Calculated properties

Formula; Symmetry; Case; Theory; Remark; Volume [Å³ per atom]; measured
Co2Al2Ge; P-3m1, no. 164; -; optB88-vdW; -; 14; -
TiNbMoSi5; P4/mmm, no. 123; -; r²SCAN; -; 14; -
Hf3In; Fmmm, no. 69; -; HISS; -; 22; -
IrPdCuGa; F-43m; +2% biaxial strain in the (001) plane; SOGGA; -; 13; -
MgCl2; I-42d, no. 122; -; GGA-PBEsol; doubtful; 31; MgCl2 (P-3m1): volume 22.68 Å³/atom (diffraction)
B3AlP3As; Amm2, no. 38; P = 3 GPa; GGA-PBEsol; -; 14; -
HfNb2C3; P-3m1, no. 164; -; GGA-PBEsol; -; 11; -
AgAsO3; C2/m, no. 12; -; LDA; -; 12; AgAsO3 (Pca21): volume 13.57 Å³/atom (diffraction)
CdBiP; I212121; -; HSE06; -; 28; -
CaZn2GaSi; I-4m2, no. 119; -; SevenNet-0 (machine-learned potential); -; 19; -
Cs2NaAlF6; Fm-3m, no. 225; -; GGA-PBEsol; -; 16; Cs2NaAlF6 (R-3m): volume 16.46 Å³/atom (diffraction)
Y2TaNbSi2; P-4m2, no. 115; -; r²SCAN+D3(BJ)-ATM; -; 21; -
β-Ga2O3; -; uniaxial strain ∥ [010]: +1%; r²SCAN; -; 11; unstrained Ga2O3 (C2/m): volume 10.44 Å³/atom (273 K, diffraction)
w-BN; P63mc, no. 186; biaxial ε_∥ = +0.5%, (11-20) plane; GGA-PBEsol; -; 6; unstrained BN (F-43m): volume 5.91 Å³/atom (diffraction)
Ni3IrCo4; C222, no. 21; -; GGA-PBEsol; doubtful: it relaxed to a cell whose proportions differ from the given one's by over 8%; 11; -
In2PSb; I-42d, no. 122; -; r²SCAN; -; 30; -